First-principles data

Q: What does hybrid DFT (HSE06) give for the (100) face of F1 H4 K5 (#71) (7.8 Å film)?
A: The calculated band gap is 3.4 eV.

Q: What does HSE03 give for the (100) face of Ag2 Ba2 Se5 Th1 (#12) (19.0 Å film)?
A: The calculated band gap is 1.5 eV.

Q: What does AM05 give for Ge4 La1 Pd10 Sc1 (#12)?
A: The calculated band gap is 0.0 eV.

Q: What does DFT (LDA) give for Bi2 Ge1 Rh3 (#36)?
A: The calculated band gap is 0.0 eV.

Q: What does HSE12s give for a thin film exposing the (001) face of As1 Mg1 Pd2 (about 8 Å thick (on the ordered crystal's own axes), with In for the outermost Mg)?
A: The calculated band gap is 0.0 eV.

Task: estimate the HSE12s result for La1 Te3 Zr1 (#12).
Answer: calculated band gap 0.0 eV

Q: What does HSEsol give for the (110) surface of Y5Bi4S (I4/m) (6.8 Å film)?
A: The calculated band gap is 0.0 eV.

Task: estimate the PBEsol+DMFT result for B4 La2 Mn3 Ti1 (#21).
Answer: calculated band gap 0.0 eV

Q: What does hybrid DFT (HSE06) give for the (110) face of Al3 Co2 Pd1 (#123) (7.9 Å film)?
A: The calculated band gap is 0.0 eV.

Task: estimate the HSE06@PBE result for the (110) face of Cd1 S3 Zn2 (#36) (5.8 Å film).
Answer: calculated band gap 3.4 eV

Task: estimate the AM05 result for the (010) face of ordered CdSe0.6Te0.4 (#160) (8.8 Å film).
Answer: calculated band gap 1.5 eV
When CdSe0.6Te0.4 (hexagonal, P63mc) is measured, the band gap is 1.55 eV (film, optical absorption).

Task: estimate the GW (G0W0@PBE) result for Li4SO (P4/mmm).
Answer: calculated band gap 4.6 eV